Simulation summary

In experiments on ZrS (NaCl type, Fm-3m), the band gap is 0 eV (a metal, no gap). At the HSE12s level, zirconium monosulfide (ZrS) in P-62m shows a calculated bandgap energy of 0.00 eV. At the DFT-LDA level, ZrAl3-type Pd<sub>3</sub>In in I4/mmm (uniaxial [001] strain of +1%) shows a calculated bandgap energy of 0.00 eV. At the r²SCAN level, BaFeCoP<sub>2</sub> in F222 shows a volume per atom of 17.6 Å^3/atom. At the HSE level, BaBi<sub>2</sub>HfO<sub>6</sub> in R3 (applied [0001]–[1-100] shear of +0.75%) shows a calculated bandgap energy of 4.08 eV. According to GFN1-xTB (tight binding), Al5Ga3As6Sb2 in Cm has a volume per atom of 23.3 Å^3/atom. At the r2SCAN+D3(BJ) level, N<sub>2</sub>Te<sub>3</sub>O in Cc shows a first-shell ⟨d⟩ at the Te site of 2.007 Å. At the LAK level, Yb<sub>2</sub>O<sub>2</sub>Te in P-3m1 (under 3 GPa pressure) shows a volume per atom of 17.9 Å^3/atom. At the HSE06+D3 level, CHP<sub>5</sub>O<sub>3</sub> in Cc shows a first-shell ⟨d⟩ at the P site of 1.922 Å. According to r²SCAN, PbCdSn<sub>2</sub>Se<sub>4</sub> in I4/mmm has a near-Fermi-level density of states (DOS, window half-width ≈ 0.2 eV) of 0.051 states/eV per atom. According to DSH, CsLiZrF<sub>6</sub> in P312 has a calculated direct gap E<sub>g</sub>,dir of 13.07 eV. According to GGA-PBEsol, CsMnFeCl<sub>6</sub> in P312 (remark: not the ground state) has an E<sub>form</sub> of -1.18 eV/atom. According to MACE-MPA-0 (machine-learned potential), MoMnCoZn in F-43m has an E<sub>form</sub> of 0.06 eV/atom. According to r²SCAN, Ni<sub>2</sub>Fe<sub>2</sub>Co<sub>2</sub>Pd in Cm (0% unlike-species pairs, R3m ordering) (remark: doubtful: it includes the strain energy of another functional's geometry) has an E − E(Pm order, 46% unlike pairs) of 2.431 meV atom⁻¹. According to PET-MAD-S 1.6+D3(BJ) (machine-learned potential), Ne in Im-3m has a volume per atom of 17.0 Å^3/atom. According to CHGNet 0.3.0 (machine-learned potential), RuGaCl<sub>6</sub> in R-3 (-1.5% isotropic strain within the (0001) plane) has a volume per atom of 21.6 Å^3/atom. At the HSE level, tetragonal lead titanate in P4mm (applied [110]–[001] shear of +1.5%) shows a calculated direct gap E<sub>g</sub>,dir of 3.960 eV, a hole effective mass m<sub>h</sub>* harmonically averaged over directions of 0.550 m_0, an elastic strain energy of 0.418 meV atom⁻¹ and a shear stress τ of 0.662 GPa. At the MVS level, Cr<sub>2</sub>MoZn<sub>12</sub> in I4/m (lattice fixed to that of Cr<sub>2</sub>MoAu<sub>12</sub>) shows an electron spin polarization in an energy window around E<sub>F</sub> of -20.14 % and a maximum site-projected spin moment of 3.970 μ_B. At the r²SCAN level, Zr<sub>2</sub>Mo<sub>2</sub>CrC<sub>5</sub> in R3m (uniaxial [0001] strain of -1%) shows a volume per atom of 11.0 Å^3/atom. According to vdW-DF2, Au<sub>7</sub>Cu<sub>2</sub>In<sub>2</sub> in Immm (+3% isotropic strain within the (001) plane) has a near-Fermi-level density of states (DOS, window half-width ≈ 0.4 eV) of 0.307 states/eV per atom. According to DFT-LDA, ScCo3B2 in P6/mmm (+1.5% shear strain between [11-20] and [0001]) has a calculated bandgap energy of 0.00 eV. According to GGA-PBEsol, Pb<sub>4</sub>SnS<sub>4</sub>Te in I4mm has a volume per atom of 27.7 Å^3/atom. According to BEEF-vdW, Sc<sub>2</sub>TaN<sub>3</sub>O in Immm (remark: doubtful: the gap is so narrow that the bands may be inverted) has a CBM effective mass of 0.22 m_0. At the GGA-PBEsol level, Nb2WMo4 in Fmm2 (+3.6% uniaxial strain along [010]) shows a near-Fermi-level density of states (DOS, window half-width ≈ 0.2 eV) of 0.556 states/eV per atom, an elastic strain energy of 15.11 meV atom⁻¹ and a uniaxial tensile stress (negative in compression) of 8.424 GPa. Measurements on Bi2S3 (Pnma) find a smallest direct gap of 1.7 eV (electrodeposited film). At the PBE0 level, orthorhombic bismuth sulfide shows a calculated direct gap E<sub>g</sub>,dir of 2.735 eV. At the r²SCAN level, Na<sub>2</sub>TcF<sub>6</sub> in P-3m1 (remark: doubtful: the average over energy may be far from the value at the Fermi level itself, and can even change the other way) shows a near-Fermi-level density of states (DOS, window half-width ≈ 0.2 eV) of 1.601 states/eV per atom. At the GGA-PBEsol level, TaMoCo<sub>5</sub>Cu in P4/mmm shows a net magnetic moment μ of 0.04 μB per atom. According to r²SCAN, SnGe in C2/m has a shortest Sn–neighbor distance in the first coordination shell of 2.653 Å and a longest Sn bond length in the first coordination shell of 2.835 Å. At the sX-LDA level, Cs<sub>2</sub>NiBrCl<sub>5</sub> in I4mm (+2.4% isotropic strain within the (001) plane) (remark: doubtful) shows a hole effective mass m<sub>h</sub>* harmonically averaged over directions of 2.019 m_0. Experiment gives unstrained Ta2O5 (Amm2) a band gap of 4.0 eV (powder, diffuse reflectance). According to HSE, B-tantalum pentoxide (-2% isotropic strain within the (100) plane) has a calculated direct gap E<sub>g</sub>,dir of 4.798 eV, an elastic strain energy of 9.823 meV atom⁻¹ and a half-trace of the in-plane stress tensor (compression negative) of -6.360 GPa. According to SCAN, ThSnSe<sub>3</sub> in P2<sub>1</sub>/m has a volume per atom of 28.4 Å^3/atom. At the LDA+U level, uranium nitride chloride (UNCl) in P4/nmm (uniaxial [001] strain of +2%) shows a maximum site-projected spin moment of 1.995 μ_B. According to HSE, NaSrHfBiO<sub>6</sub> in F-43m has a calculated direct gap E<sub>g</sub>,dir of 3.343 eV.